DFT results

formula  space group  system  method  average volume per atom [A^3/atom]  experimental value
HfO3Sr  P4/mbm  -  DFT-PBEsol  13.5  -
Ga2InO6Sc  P-3m1  (10-10) plane strained biaxially by -1%  DFT-PBEsol  11.2  -
GeO4Si  Cmmm  -  DFT-PBEsol  8.7  -
MgCu2-type W2Zr  -  -  DFT-PBEsol  18.2  volume 18.36 Å³/atom (diffraction)
PbHgSSe  R3m  -  DFT-PBEsol  31.2  -
Bi2FeO6Ru  R3  -  DFT-PBE  12.8  -
Ge8SSe7  Pm  -1.2% axial strain in the [010] direction  rev-vdW-DF2  23.2  -
Al3GaN4  P3m1  (0001) plane strained biaxially by +1.5%  MACE-MPA-0 (machine-learned potential)  11.2  -
Co2MoSi2Ti  Pmc21  external pressure of 8 GPa  DFT-PBEsol  12.0  -
tetragonal ClLaO  -  (100) plane strained biaxially by +3%  LAK  20.9  unstrained ClLaO (P4/nmm): volume 19.46 Å³/atom (diffraction)
CdSSeSn  R3m  -  DFT-PBEsol  23.0  -
AsGa4N3  Pmm2  -  DFT-PBE  14.2  -